crystal, space group, system, functional, remark, result, experiment
C10H6Te2, "P-1, #2", at a pressure of 0.5 GPa, HSE12, -, computed minimum direct band gap 3.045 eV, -
zinc aluminum boride (ZnAl2B6), "P6/mmm, #191", -, PET-OMAD-S (machine-learned potential), -, V/N 8.6 Å³/atom, -
Sr-Pb compound SrPb3, "R-3m, #166", -, WC, -, V/N 31.0 Å³/atom, SrPb3 (P4/mmm): volume 30.84 Å³/atom (diffraction)
C8H9NOS, "P-1, #2", at a pressure of 1.5 GPa, HSE06+D3, -, largest S–ligand distance in the first coordination shell 1.662 Å; ΔV/V -9.911 %, -
Mn-Fe-Ga compound MnFe2Ga, "P4/mmm, #123", -, PBEsol+DMFT, -, largest long-lived d-shell local moment in the paramagnetic state 2.366 μ_B; maximum instantaneous local moment of a d shell 2.882 μ_B, -
Ge7C, "P-43m, #215", -, r2SCAN meta-GGA, -, DOS within ~0.2 eV of EF 0.069 states/eV per atom, -
Y-Zr-Co-Zn compound YZr2Co4Zn, "R-3m, #166", -, DFT (PBEsol), -, magnetic moment per atom 0.14 Bohr magnetons per atom, -
magnesium mercury zinc telluride (Mg2HgZn2Te5), "I-4m2, #119", -, r2SCAN+D4, -, harmonic mean of the directional hole effective masses 0.320 m₀, -
lead hafnium niobium oxide (Pb2HfNbO6), "P4/mmm, #123", "P4/mmm ordering, 67% unlike pairs", CHGNet 0.3.0 (machine-learned potential), -, energy relative to the Fm-3m ordering 1.660 meV/atom, -
As4S3Te3, -, "two-dimensional (2D) nanosheet, biaxially strained in plane by -1.5%", DFT-LDA, doubtful, E_vac − E_CBM 4.88 eV, -
Cd3MgSeSTe2, "Cm, #8", -, evGW@r2SCAN, -, computed band-gap energy 2.11 eV, -
V-Cu compound VCu3, "P6_3/mmc, #194", -, DFT (PBEsol), not the ground state, V/N 12.0 Å³/atom, -
lead cadmium tin sulfide (Pb2CdSnS4), "P4/mmm, #123", -, r2SCAN meta-GGA, -, V/N 24.8 Å³/atom, -
chromium titanium aluminum carbide, "P6_3/mmc, #194", at a pressure of 5 GPa, HSE06 hybrid DFT, -, DOS within ~0.4 eV of EF 0.278 states/eV per atom; near-EF spin polarization 26.37 %; largest atomic spin magnetic moment 2.091 μ_B, -
palladium platinum nickel germanide (PdPt2NiGe2), "P3m1, #156", "+3% [1-100] uniaxial strain, lateral dimensions fixed", r2SCAN meta-GGA, -, avg. NN distance rNN 2.468 Å; minimum first-shell distance around Pt 2.497 Å; largest Pt–ligand distance in the first coordination shell 3.044 Å, -
W-Ru-Cu compound WRuCu, "I4mm, #107", -1% biaxial strain parallel to (110), vdW-DF-C09, -, DOS within ~0.2 eV of EF 0.941 states/eV per atom; average band velocity magnitude at EF 2.222 10⁵ m/s, -